Simulation summary

crystal & symmetry & system & method & remark & result & expt. \\
\hline
(001) orthorhombic CoNi2Si6 surface & Immm, no. 71 & 17.0 Å film & GGA-PBEsol & - & average DOS within approximately ±0.2 eV of the Fermi level 0.163 states/eV per atom & - \\
(001) orthorhombic HfN2Nb surface & Pmmn, no. 59 & 15.8 Å film & optB88-vdW & - & work function 3.19 eV & - \\
(11-20) trigonal LaO3Y surface & P3m1, no. 156 & 9.5 Å film & HSE06@PBE & - & computed energy gap 4.17 eV & - \\
orthorhombic CuO4Se & Cmcm, no. 63 & - & GGA-PBE & - & maximum atom-resolved spin moment 0.775 μB & CuO4Se (Pnma): ordered moment = 0.9 μB (for Cu, 7.2 K) \\
(11-20) trigonal AlGa3Sb4 surface & P3m1, no. 156 & 6.5 Å film & GGA-PBEsol & - & computed energy gap 0.45 eV & - \\
Ag6Pb6Au2BiSb & Amm2 & - & r²SCAN & - & average DOS within approximately ±0.4 eV of the Fermi level 0.335 states/eV per atom & - \\
orthorhombic Mo2NbO8V & Pmmm, no. 47 & - & r²SCAN & doubtful & average DOS within approximately ±0.4 eV of the Fermi level 0.590 states/eV per atom & - \\
PbZnSe2 & R3m & sheet, 4 layers & HSE03 & - & computed E_g (direct) 1.101 eV & - \\
AlN & - & neutral Al vacancy in a sheet, 32-atom cell & GGA-PBE & - & total spin moment m_s of the cell 3 μB; maximum atom-resolved spin moment 0.575 μB & - \\
(110) tetragonal BiPb surface & P4/mmm, no. 123 & 9.8 Å film & GGA-PBEsol & - & computed energy gap 0.00 eV & - \\
rhombohedral BiGeSbTe4 & R3m, no. 160 & neutral missing Sb atom, 28-atom cell, from the pure elements & rev-vdW-DF2 & - & formation enthalpy 1.11 eV & - \\
Sn2SSe3 & - & sheet & HSE & doubtful & ionization energy 6.52 eV & - \\
PbSe & - & 2D form & revTPSS & - & E_vac − E_CBM 3.09 eV & - \\
tetragonal AgIn & P4/mmm, no. 123 & - & GGA-PBE & - & computed energy gap 0.00 eV & - \\
orthorhombic CsHgSe3Y & Cmcm, no. 63 & - & r²SCAN & - & average volume per atom 32.0 Å3/atom & volume = 30.65 Å³/atom (153 K, diffraction) \\
IrPtAu2 & P-6m2 & (11-20) surface, 8.3 Å film & GGA-PBE & doubtful: it includes the strain energy of another functional's geometry & surface energy γ 1.21 J m⁻² & - \\